First-principles data

We ran r2SCAN on orthorhombic InCl in #63 and found that its density ρ is 4.242 g/cc, its average nearest-neighbor distance ⟨dNN⟩ is 2.819 angstrom, its a-axis length is 4.291 angstrom, its c-axis lattice parameter is 4.445 angstrom and its average Cl-site bond length (5 nearest neighbors) is 3.084 angstrom. As measured, it has a density of 4.07 g/cm³ (α (red, orthorhombic)). When hexagonal SrBPF10 in #189 is calculated with PBE0@PBE, the calculated VBM–CBM gap is 10.5 eV. We ran optB88-vdW on monoclinic Re4STe7 in #8 and found that its formation energy per atom is 0.1 eV atom⁻¹. When Sn3ZrS4Se4 in P-3m1 is calculated with rev-vdW-DF2, the me* is 0.43 m₀. We ran WC on rhombohedral MgSnN2 in #166 and found that its calculated VBM–CBM gap is 1.6 eV. Measurements on MgSnN2 (alloy, Fm-3m) find a band gap of 2.3 eV. We ran PBE+D3(BJ) on trigonal SiSSe in #156 (same cell size and shape as GeSSe) and found that its B0 is 29 GPa. We ran PBE on trigonal TaNbP2 in #156 (remark: doubtful) and found that its density of states within about 0.2 eV of the Fermi energy is 0.426 states/eV per atom. We ran PBE on orthorhombic Dy2Pt2Ni3Sn3 in #72 and found that its formation energy per atom is -0.5 eV atom⁻¹. When orthorhombic LiPdSi2 in #63 is calculated with MACE-MPA-0 (machine-learned potential) (remark: doubtful: it relaxed to a cell whose proportions differ from the given one's by over 8%), the G_VRH is 16.63 GPa and the Young's modulus (Voigt–Reuss–Hill average) is 46.59 GPa. We ran r2SCAN on orthorhombic InCuO in #28 (at 2 GPa) and found that its calculated VBM–CBM gap is 0.2 eV. When trigonal Se in P3121 is calculated with LAK, the G_VRH is 8.08 GPa, the Young's modulus (Voigt–Reuss–Hill average) is 20.94 GPa, the stiffness matrix element C11 is 18.11 GPa, the stiffness matrix element C12 is 8.49 GPa and the stiffness matrix element C13 is 14.03 GPa. In the lab, Se (P3121) shows a shear modulus of 9 GPa, a Young's modulus of 24 GPa, a C11 of 19.8 GPa (single crystal), a C12 of 7.3 GPa (trigonal, single crystal, 298 K) and a C13 of 25.2 GPa (trigonal, single crystal, 298 K). When orthorhombic ZrTi3O8 in #21 (under biaxial strain of +2.4% in the (010) plane) is calculated with GFN1-xTB (tight binding), the strain energy Es is 7.547 meV per atom and the mean in-plane stress (negative in compression) is 4.618 GPa. We ran PBEsol on monoclinic Mg2CdZnS4 in #6 and found that its me* is 0.19 m₀. We ran MEAM (force field) on hexagonal CoFe in #187 (+6.75% shear deformation between [0001] and [11-20]) (remark: not the ground state) and found that its strain energy Es is 10.84 meV per atom and its shear stress τ is 4.350 GPa. We ran r2SCAN on tetragonal SrCaHf2O6 in #121 (same cell size and shape as SrCaTi2O6) and found that its calculated VBM–CBM gap is 5.1 eV. We ran PET-OMat-S+D3(BJ) (machine-learned potential) on rhombohedral GaInO3 in #161 and found that its mean atomic volume is 11 Å3/atom. In the lab, GaInO3 (P63/mmc) shows a volume of 11.42 Å³/atom (diffraction).